Within hybrid DFT (HSE06), MnRe3Al2 [Amm2] is found to have a calculated band gap of 0.0 eV.
Within hybrid DFT (HSE06), the (110) surface plane of tetragonal RuPtNi2Al2 [P4mm, no. 99] (7.9 Å film) is found to have a calculated band gap of 0.0 eV.
The (001) surface plane of tetragonal NiZnAs [P4/nmm, no. 129] (16.6 Å film) was studied in DFT (r2SCAN), where its calculated band gap equals 0.0 eV.
tetragonal TiMoSn [I4/mmm, no. 139] was studied in hybrid DFT (HSE06), where its calculated band gap equals 0.0 eV.
Within TASK, the (100) surface plane of tetragonal PbB2Se4 [I422, no. 97] (11.1 Å film) is found to have a calculated band gap of 2.5 eV.
Within sX-LDA, trigonal RbScGeBr6 [P312, no. 149] is found to have a calculated band gap of 3.7 eV.
Within hybrid DFT (HSE06), the (001) surface plane of tetragonal Pb2SeTe [I4_1/amd, no. 141] (9.4 Å film) is found to have a calculated band gap of 0.8 eV. Experiment gives bulk PbSe0.5Te0.5 (alloy, Fm-3m) a band gap of 0.3 eV (300 K, optical gap).
A film with its surfaces parallel to the (100) planes of IrNi3B2 (about 11 Å thick ({111} on the underlying cubic axes), with Pd for the outermost Ir) was studied in DFT (LDA), where its calculated band gap equals 0.0 eV.
Within DFT (PBEsol), the (110) surface plane of tetragonal NbAu4Ag [P4/mmm, no. 123] (6.1 Å film) is found to have a calculated band gap of 0.0 eV.
ReO3-type ScF3 was studied in evGW0@r2SCAN, where its calculated band gap equals 12.4 eV.
A film with its surfaces parallel to the (110) planes of MgRuGa (about 14 Å thick) was studied in SG4, where its calculated band gap equals 0.0 eV.
Within DFT (r2SCAN), a film with its surfaces parallel to the (0001) planes of Sc6Sn2O (about 10 Å thick (on the ordered crystal's own axes), with Ga for the outermost Sc) is found to have a calculated band gap of 0.0 eV.
Within EV93, the (010) surface of In5Cl3I2 [C2/m] (9.5 Å film) is found to have a calculated band gap of 2.5 eV.
cubic Ca4CdAg3 [Im-3m, no. 229] was studied in HISS, where its calculated band gap equals 0.0 eV.
The (100) surface plane of B19 TiAu (9.2 Å film) was studied in HSE12s, where its calculated band gap equals 0.0 eV.
Within DFT (r2SCAN), the (001) surface plane of monoclinic TaNi6Cu5 [P2/m, no. 10] (6.1 Å film) is found to have a calculated band gap of 0.0 eV.